Calculated properties

Calculations on delafossite CuInO$_2$ ((10-10)-plane biaxial strain: +1%) with PBEsol yield an atomic volume of 13.8 Å³ per atom. Measurements on unstrained CuInO2 (R-3m) find a volume of 13.60 Å³/atom (diffraction). With LDA, we obtain for LiPbAlP$_2$ (space group Pmmm) an atomic volume of 22.6 Å³ per atom. With RPBE, we obtain for MnFePt$_6$ (space group P4/mmm) an atomic volume of 15.4 Å³ per atom. With PBEsol, we obtain for GeSn3O8 (space group R3m) an atomic volume of 26.6 Å³ per atom. With WC, we obtain for delafossite CuAlO2 (space group R-3m) (-0.8% biaxial strain in the (0001) plane) an atomic volume of 9.8 Å³ per atom. As measured, unstrained CuAlO2 (R-3m) has a volume of 10.04 Å³/atom (diffraction). With PBE, we obtain for HfPdPb (space group Cmcm) (under 10 GPa pressure) an atomic volume of 18.9 Å³ per atom. Calculations on MgZnSe2 (space group P3m1) (-0.8% biaxial strain in the (0001) plane) with PET-MAD-S 1.6 (machine-learned potential) yield an atomic volume of 24.3 Å³ per atom. With PBE, we obtain for K2PbSnBr6 (space group P4/mmm) an atomic volume of 41.6 Å³ per atom.